## BaSrSbF [P4/nmm, no. 129]
r2SCANh results
theoretical bandgap: 1.68 eV

## CsKAgF5 [Pmmm, no. 47]
HSE06 results
remark: doubtful: it relaxed to a cell whose proportions differ from the given one's by over 8%
theoretical bandgap: 1.67 eV

## Li2Na2ZrS3Se [P1, no. 1]
HSE06 results
theoretical bandgap: 3.38 eV

## Rb4PbP2 [R-3m, no. 166]
HSE06 results
theoretical bandgap: 0.00 eV

## Rb4MgP2 [R-3m, no. 166]
HSE06 results
theoretical bandgap: 1.02 eV

## InGaAlP3 [P3m1], +1.5% biaxial strain in the (0001) plane
MS2 results
theoretical bandgap: 1.46 eV

## TiWCu [P4/nmm, no. 129], biaxially strained by +3.6% in the (110) plane
HSE06 results
theoretical bandgap: 0.00 eV

## SrIn2Se4 [I422]
HSE06 results
theoretical bandgap: 2.63 eV

## cubic barium zirconate [Pm-3m, no. 221], [001] axis strained uniaxially by +2%
HSE06 results
theoretical bandgap: 4.57 eV
observed: unstrained BaZrO3 (cubic perovskite, Pm-3m): band gap = 4.8 eV (powder, UV-visible spectroscopy)

## delafossite PtCoO2, biaxially strained by +3% in the (10-10) plane, cell otherwise fixed
HSE06 results
theoretical bandgap: 0.00 eV
observed: unstrained PtCoO2 (delafossite 3R, R-3m): band gap = 0 eV (metallic, no gap)

## MgZnSe2 [I-42d, no. 122]
DD-RSH-CAM results
theoretical bandgap: 3.66 eV

## Cd6Se2TeS3 [P1, no. 1]
LDA results
theoretical bandgap: 0.45 eV

## K2NiF4-type dicalcium silicate [I4/mmm, no. 139]
HSE06 results
theoretical bandgap: 6.14 eV

## AsNO [I2_12_12_1, no. 24]
HSE06 results
theoretical bandgap: 3.83 eV

## SrZn2AlSi [Imm2, no. 44], at the lattice parameters of CaZn2AlSi
HSEsol results
theoretical bandgap: 0.00 eV

## Al2InGaN4 [Amm2, no. 38]
LDA results
theoretical bandgap: 1.84 eV